Computed values

When Zr2Os2Rh3B4 (Fmmm) is calculated with r2SCAN meta-GGA, the heat of formation is -0.56 eV/atom.
When EuZnBi2 (I4/mmm) is calculated with r2SCAN+rVV10, the max. atomic moment is 6.89 μB, the magnetization is 0.00 T, the abs((N_↑ − N_↓)/(N_↑ + N_↓)) at E_F is 0.0 % and the energetic preference for ferromagnetism over the lowest-lying alternative ordering is -15 meV per magnetic atom.
When RbNb2O4 (Cmm2) is calculated with r2SCAN meta-GGA, the net magnetization is 0.07 Bohr magnetons per atom.
When CdAlGeN3 (Cc) is calculated with an optimally tuned hybrid (PBE-based), the optimally tuned short-range exact-exchange fraction is 20.7 % and the quadratic spread of the Wannier function used to tune the functional is 1.60 Å².
When Co2CrCl6 (C2/m) is calculated with r2SCAN+U+rVV10 (remark: the magnetic order is undecided), the net magnetization is 0.00 Bohr magnetons per atom.
When LiCaTiF6 (P-31c) is calculated with r2SCAN meta-GGA, the max. atomic moment is 0.71 μB, the magnetization is 0.10 T and the energetic preference for ferromagnetism over the lowest-lying alternative ordering is 0.0 meV per magnetic atom.
When Ba3Fe2RuO9 (P-3m1) is calculated with a learned potential, on a structure that the potential relaxed and DFT didn't, the volume of the MLFF-optimized structure without DFT optimization is 12.54 Å³ per atom, the energy of formation ΔE_f from a machine-learned interatomic potential at the geometry optimized with that potential rather than DFT is -2.206 eV/atom and the MLIP energy above competing phases (MLIP-relaxed structure, no DFT relaxation) is 16 meV/atom.
When B20 rhodium monosilicide is calculated with r2SCAN meta-GGA, the volume is 12.8 Å³ per atom. As measured, RhSi (P21/c) has a volume of 13.04 Å³/atom (diffraction).
When Mn3Pd2F10 (P21/c) is calculated with r2SCAN+U fit to orders, Monte Carlo, the T_N (fit to magnetic configurations) is 169 K.
We ran r2SCAN+rVV10 on LiCrS2 (P-3m1) and found that its max. atomic moment is 2.67 μB, its magnetization is 0.00 T and its energetic preference for ferromagnetism over the lowest-lying alternative ordering is -14 meV per magnetic atom. When LiCrS2 (P-3m1) is measured, the ordered moment is 2.26 μB (for Cr, powder neutron diffraction).
When LaGdO2Cl2 (P4mm) is calculated with r2SCAN meta-GGA, the volume is 18.6 Å³ per atom.
We ran r2SCAN meta-GGA on beryllium ferrite (BeFe2O4) (Fd-3m) and found that its volume is 9.2 Å³ per atom.